DFT results

Calculations on cubic FeS2 with r²SCAN+D4 yield a spin moment per Fe atom of 0.00 Bohr magnetons.

Calculations on AlB2-type CrB2 (space group P6/mmm) with B3LYP yield an E_form of -0.21 eV/atom. When it is measured, the formation enthalpy is -119 kJ/mol (at 298 K, by solute-solvent drop calorimetry).

With optB88-vdW, we obtain for tetragonal URu2Si2 (space group I4/mmm) (remark: in its own antiferromagnetic order) a net magnetic moment μ of 0.00 Bohr magnetons per atom.

With LAK, we obtain for tetragonal CsPb2Br5 (space group I4/mcm) an elastic stiffness coefficient c33 of 18.8 GPa, an elastic stiffness coefficient c44 of 9.1 GPa and an elastic stiffness coefficient c66 of 15.0 GPa.

Calculations on orthorhombic CsYCdSe3 (space group Cmcm) with r²SCAN+D3 yield an atomic volume of 31.2 Å3/atom. In experiments on CsYCdSe3 (Cmcm), the volume is 30.91 Å³/atom (153 K, diffraction).

Calculations on cubic SrTiO3 (space group Pm-3m) with BLYP yield an elastic stiffness coefficient c33 of 290 GPa, an elastic stiffness coefficient c44 of 107 GPa and an elastic stiffness coefficient c66 of 107 GPa. In experiments on it, the C44 is 123.5 GPa (cubic perovskite, single crystal, 295 K).

Calculations on hexagonal PbTaSe2 (space group P-6m2) with LAK yield an a of 3.530 Å and a c lattice constant of 9.620 Å. In the lab, PbTaSe2 (P-6m2) shows a = 3.45, c = 9.35 Å (alpha phase, hexagonal, X-ray diffraction).

With DFT (PBEsol), we obtain for Cr2GeC MAX phase an a of 2.905 Å and a c lattice constant of 11.881 Å. When it is measured, a = 2.955, c = 12.107 Å (powder XRD).

Calculations on NaVSi2O6 pyroxene with r²SCAN+rVV10 yield a spin moment per V atom of 1.49 Bohr magnetons.

With r2SCAN meta-GGA, we obtain for cubic BaZrO3 (space group Pm-3m) (remark: the highest polar mode's) a TO phonon wavenumber at the Brillouin zone centre of 495 cm⁻¹.

With HSEsol, we obtain for GdN (space group Fm-3m) an atomic volume of 15.1 Å3/atom. When it is measured, the volume is 15.62 Å³/atom (diffraction).

Calculations on tetragonal HgF (space group I4/mmm) with r²SCAN0 yield an atomic volume of 18.4 Å3/atom. As measured, it has a volume of 18.25 Å³/atom (diffraction).

Calculations on B11 ZrAg (space group P4/nmm) with revTPSS yield an a of 3.453 Å and a c lattice constant of 6.556 Å. As measured, it has a = 3.471, c = 6.603 Å (B11).

With MS2, we obtain for orthorhombic Ga2Sn2S5 (space group Pna2_1) a theoretical direct band gap of 1.83 eV.

Calculations on CuAl2-type Zr2Ni with DFT (PBEsol) yield an atomic volume of 17.7 Å3/atom. In experiments on it, the volume is 18.47 Å³/atom (diffraction).

With DFT (PBEsol), we obtain for hexagonal Sc5Ga3 (space group P6_3/mcm) a net magnetic moment μ of 0.00 Bohr magnetons per atom.

With HSE06+D3, we obtain for perovskite SmCrO3 (remark: 4f levels left out) a theoretical direct band gap of 4.51 eV.

With r²SCAN+D4, we obtain for θ-CuAl2 (space group I4/mcm) a G (polycrystalline average) of 45.5 GPa, an E (polycrystalline average) of 121 GPa, a ν (polycrystalline) of 0.330, an elastic stiffness coefficient c11 of 202 GPa, an elastic stiffness coefficient c12 of 84.8 GPa and an elastic stiffness coefficient c13 of 69.9 GPa. When CuAl2 (I4/mcm) is measured, the shear modulus is 41.4 GPa (4.2 K, ultrasonic pulse-echo), the Young's modulus is 110 GPa and the Poisson's ratio is 0.34.

Calculations on rhombohedral AsI3 (space group R-3) with DFT (PBEsol) (remark: it relaxed far from the starting structure) yield an atomic volume of 36.5 Å3/atom. In experiments on it, the volume is 40.19 Å³/atom (diffraction).

Calculations on sulvanite Cu3VS4 (space group P-43m) (on the r2SCAN structure) with DD-RSH-CAM with spin-orbit coupling yield a theoretical E_gap of 2.64 eV. Measurements on it find a band gap of 1.3 eV (infrared absorption edge).

With r²SCANh, we obtain for Gd(NO3)(OH)2 (space group P21) a spin moment per Gd atom of 6.91 Bohr magnetons.

With optB86b-vdW, we obtain for orthorhombic YNiGe3 (space group Cmmm) an a of 4.081 Å, a unit-cell parameter b of 21.551 Å and a c lattice constant of 4.069 Å. In experiments on YNiGe3 (Cmmm), a = 4.06, b = 21.529, c = 4.063 Å (SmNiGe3-type orthorhombic, powder XRD, on the paper's own axes).

Calculations on C14 ScFe2 (space group P6_3/mmc) with r²SCAN+rVV10 yield an a of 4.968 Å and a c lattice constant of 8.102 Å. In the lab, it shows a = 4.953, c = 8.093 Å (C14 MgZn2 type, polycrystal, X-ray diffraction).

With r2SCAN meta-GGA, we obtain for B33 HfPt (space group Cmcm) an atomic volume of 18.6 Å3/atom. Experiment gives HfPt (Pm-3m) a volume of 16.85 Å³/atom (diffraction).